Calculated properties

PtGeSb2Te5 (P3m1, no. 156), under biaxial strain of +1.5% in the (0001) plane; rev-vdW-DF2; density of states within about 0.2 eV of the Fermi energy: 0.736 states/eV per atom; E(ε) − E(0): 2.735 meV atom⁻¹; average in-plane stress (σ_xx + σ_yy)/2 (tensile > 0): 0.758 GPa
InGaAl2O6 (R3, no. 146); PBEsol (remark: doubtful); harmonic average of the effective mass of holes over crystal directions: 1.647 m_e
Fe2Co4PbSi (R-3m, no. 166); PBE; crystal density: 9.512 g cm⁻³; average distance from each atom to its closest neighbor: 2.383 angstrom; cell parameter a: 4.041 angstrom; unit-cell parameter c: 21.58 angstrom; avg. NN distance at the Pb site (8 neighbors): 2.734 angstrom
Nb2S2SeTe (P3m1, no. 156); PBE; density of states within about 0.2 eV of the Fermi energy: 0.996 states/eV per atom
InBiNb2S4Se4, isolated sheet; PBEsol (remark: doubtful); ionization potential (IP): 5.73 eV
AgCuNiSn (F-43m, no. 216); LDA (remark: doubtful: it includes the strain energy of another functional's geometry); ΔE_f: 0.06 eV per atom
PbCd3Se2Te2 (Cm, no. 8); PW91 (remark: doubtful: it includes the strain energy of another functional's geometry); ΔE_f: -0.45 eV per atom
MgTiO3 (magnesium metatitanate) (I4/mcm, no. 140), 4 GPa; PBE; volume change: -2.165 %
Mg3Sb2 (magnesium antimonide) (P-3m1, no. 164); PBEsol; elastic constant C33: 82.31 GPa; elastic constant C44: 17.78 GPa; Voigt-Reuss-Hill Poisson ratio ν_VRH: 0.311; speed of sound (longitudinal, polycrystalline): 4.196 km s⁻¹; v_t (polycrystal): 2.196 km s⁻¹; elastic-constant Debye temperature T_D: 248.1 K [experimental value: longitudinal speed of sound 3.794 km/s (polycrystal, resonant ultrasound spectroscopy), transverse speed of sound 1.984 km/s (polycrystal, resonant ultrasound spectroscopy), Debye temperature 241 K (single crystal, calorimetric, T^3 term of low-temperature heat capacity)]
Sr2LaNbO6 (P4/mmm, no. 123); r2SCAN+rVV10 (remark: doubtful: it includes the strain energy of another functional's geometry); ΔE_f: -3.02 eV per atom
RuPtPdNi (Pmmm, no. 47), under +3% shear between [001] and [010]; PET-OMAD-S (machine-learned potential); E(ε) − E(0): 5.002 meV atom⁻¹; tangential stress: 3.974 GPa
NaBiO3 (sodium bismuthate(V)) (R3c, no. 161); LDA; bulk modulus B: 103 GPa
Mg2Cd3STe4 (Cm, no. 8); HSE06@PBE; computed direct gap E_g,dir: 1.821 eV
potassium nitrate-IV, under biaxial strain of +1% in the (001) plane; LDA; cell parameter a: 5.939 angstrom; lattice constant b: 5.315 angstrom; unit-cell parameter c: 8.838 angstrom; crystal density: 2.407 g cm⁻³; average distance from each atom to its closest neighbor: 1.541 angstrom; shortest bond length from O to its first coordination sphere: 1.251 angstrom [experimental value: KNO3 (Pnma): a = 6.431, b = 5.414, c = 9.166 Å (298 K, diffraction, on the paper's own axes); unstrained KNO3 (Pnma): density 2.109 g/cm³ (specific gravity)]
HgRuP2 (R3m, no. 160), 6 GPa; rev-vdW-DF2; density of states within about 0.2 eV of the Fermi energy: 0.748 states/eV per atom; average band velocity magnitude at E_F: 3.969 10⁵ m/s
CaMgF4 (P4/mmm), -1% biaxial strain in the (100) plane; PBE0@PBE; computed direct gap E_g,dir: 9.198 eV
SiC (silicon carbide) (P-6m2, no. 187); PBE (remark: doubtful: it includes the strain energy of another functional's geometry); energy difference ΔE with respect to the P3m1 phase: 758.1 meV atom⁻¹
rutile GeO2 (P42/mnm); PBE; ΔE_f: -1.61 eV per atom [experimental value: formation enthalpy -580.1 kJ/mol (298.15 K)]
La4Sb3 (I-43d, no. 220), [111] axis strained uniaxially by -2.4%; PET-OMAD-S (machine-learned potential); cell volume per atom: 31.4 Å³/atom [experimental value: unstrained La4Sb3 (I-43d): volume 31.89 Å³/atom (diffraction)]
HfZrSe4, sheet; HSE06; computed bandgap energy: 1.05 eV
ScCu2GaO4 (P-3m1, no. 164); PBE; Hill shear modulus: 48.68 GPa; Young's modulus E in the Hill approximation: 130.7 GPa; elastic constant C11: 198.5 GPa; elastic constant C12: 73.38 GPa; elastic constant C13: 93.44 GPa
Ti4NbN5 (C2/m, no. 12); GFN1-xTB (tight binding); minimum optical phonon frequency ω_min at the Γ point (imaginary modes negative): 117.8 cm-1
Ruddlesden-Popper strontium orthotitanate, 4 GPa; WC; harmonic average of the effective mass of holes over crystal directions: 1.374 m_e
WMoN2 (Pmm2, no. 25); PBEsol; density of states within about 0.2 eV of the Fermi energy: 0.528 states/eV per atom; average band velocity magnitude at E_F: 5.399 10⁵ m/s
Ga2AlPAs2 (P3m1, no. 156), under biaxial strain of +0.75% in the (11-20) plane; PBEsol (remark: doubtful); ε_∞ (isotropic average): 11.54; long-wavelength index of refraction (isotropic average): 3.396
MnFe2CoNi8 (Pmm2, no. 25); PBE; cell volume per atom: 11.2 Å³/atom
CuTa (Cmcm); EAM (force field) (remark: doubtful: it relaxed to a cell whose proportions differ from the given one's by over 8%; without LO-TO splitting); highest Γ-point phonon frequency: 262 cm-1
MnFeGaO4 (Imma); PBE+U; total magnetic moment per atom: 0.00 μ_B/atom [experimental value: MnFeGaO4 (spinel, Fd-3m): saturation moment per atom 0.119 μB (quenched)]
VCuBr2F (P2/m, no. 10); r²SCAN; cell parameter a: 4.023 angstrom; lattice constant b: 3.646 angstrom; unit-cell parameter c: 7.162 angstrom; crystal density: 4.762 g cm⁻³; average distance from each atom to its closest neighbor: 2.333 angstrom; ∠(a, c) of the conventional cell: 103.2 °
BiTeCl (P63mc); r2SCAN+rVV10; cell volume per atom: 33.1 Å³/atom
Ga2Al2P3As (Amm2, no. 38); revPBE; computed direct gap E_g,dir: 1.473 eV
WSO6 (P4mm, no. 99); revTPSS (remark: doubtful); harmonic average of the effective mass of holes over crystal directions: 1.447 m_e